DFT results

wurtzite InSb in P6₃mc | PBE+D3 | average volume per atom: 35.9 Å³/atom; vs measured: InSb (F-43m): volume 33.98 Å³/atom (diffraction)
Zn₂Al₅ in C2/m | MACE-MPA-0 (machine-learned potential) | average volume per atom: 16.2 Å³/atom
K₂PdBrCl₃ in Amm2 | revPBE | average volume per atom: 34.1 Å³/atom
ordered Mg₀.₅Hg₀.₅S in P-4m2 | PET-OMat-S+D3(BJ) (machine-learned potential) | average volume per atom: 24.0 Å³/atom
ZrFePdSi₂ in I-4m2 | PET-OMat-S (machine-learned potential) | average volume per atom: 14.8 Å³/atom
In₂GaAs₂Sb in Imm2 | DFT-r2SCAN | average volume per atom: 28.5 Å³/atom
InTe in Pnnm | MACE-MPA-0 (machine-learned potential) | average volume per atom: 33.9 Å³/atom; vs measured: InTe (Fm-3m): volume 29.22 Å³/atom (diffraction)
TiO2-II in Pbcn | Buckingham (force field) | average volume per atom: 10.0 Å³/atom; vs measured: TiO2 (P42/mnm): volume 10.39 Å³/atom (diffraction)
ordered Sn₀.₁₂₅Si₀.₈₇₅ in P-43m | BLYP | average volume per atom: 23.1 Å³/atom
ScV₂Ni₂N₅ in Cmmm | DFT-PBEsol | average volume per atom: 13.7 Å³/atom
B3 ZnO | DFT-PBEsol | average volume per atom: 11.8 Å³/atom; vs measured: ZnO (P63mc): volume 11.80 Å³/atom (diffraction)
In₂GaAlN₄ in P3m1 | PET-OMat-S (machine-learned potential) | average volume per atom: 13.6 Å³/atom
Co₃ZnF₈ in P2/m | SevenNet-0 (machine-learned potential) | average volume per atom: 12.2 Å³/atom
rock-salt YN in Fm-3m | DFT-PBEsol | average volume per atom: 14.4 Å³/atom; vs measured: volume 14.65 Å³/atom (diffraction)
CsGeBr₂Cl in Cm | DFT-r2SCAN | average volume per atom: 35.0 Å³/atom
LaTiSi₂ in Pmn2₁ | PET-OMat-S (machine-learned potential) | average volume per atom: 19.7 Å³/atom
IrPdGe₂ in Pmc2₁ | DFT-r2SCAN | average volume per atom: 15.9 Å³/atom
RuIn₃ in P4₂/mnm | DFT-r2SCAN | average volume per atom: 22.6 Å³/atom
CoWP in Pnma | DFT-PBE | average volume per atom: 12.2 Å³/atom
CoNiGe₂ in Pmc2₁ | MACE-MPA-0 (machine-learned potential) | average volume per atom: 13.5 Å³/atom
CdI2-type SnSe₂ | MACE-MPA-0+D3(BJ) (machine-learned potential) | average volume per atom: 25.8 Å³/atom; vs measured: volume 25.73 Å³/atom (diffraction)
rock-salt NaH | PBE+D3(BJ) | average volume per atom: 13.1 Å³/atom; vs measured: volume 14.53 Å³/atom (diffraction)
β-Li₃PO₄ | MACE-MPA-0+D3(BJ) (machine-learned potential) | average volume per atom: 9.7 Å³/atom; vs measured: volume 9.72 Å³/atom (diffraction)
Ba₂ZrPbO₆ in P4/mmm | SevenNet-0+D3(BJ) (machine-learned potential) | average volume per atom: 15.6 Å³/atom
NaLiTaNbO6 in R3 | SevenNet-0 (machine-learned potential) | average volume per atom: 11.8 Å³/atom
ZrW₂N₃ in Cmc2₁ | DFT-r2SCAN | average volume per atom: 10.8 Å³/atom
Sc₂Ge₄TaNbO₁₆ in C2 | DFT-PBEsol | average volume per atom: 10.0 Å³/atom
ordered MgSe₀.₅Te₀.₅ in Pmn2₁ | PET-MAD-S 1.6 (machine-learned potential) | average volume per atom: 29.9 Å³/atom
Hf₂NbTaTiC₅ in Imm2 | DFT-r2SCAN | average volume per atom: 11.5 Å³/atom
AuPTeI in Pmc2₁ | DFT-PBEsol | average volume per atom: 26.8 Å³/atom
SiO₂ in Pna2₁ | non-SCC DFTB (tight binding) | average volume per atom: 13.9 Å³/atom; vs measured: SiO2 (P3121): volume 12.56 Å³/atom (diffraction)
SrCuMnAs2 in I-4m2 | SevenNet-l3i5 (machine-learned potential) (remark: doubtful: it relaxed to a cell whose proportions differ from the given one's by over 8%) | average volume per atom: 20.7 Å³/atom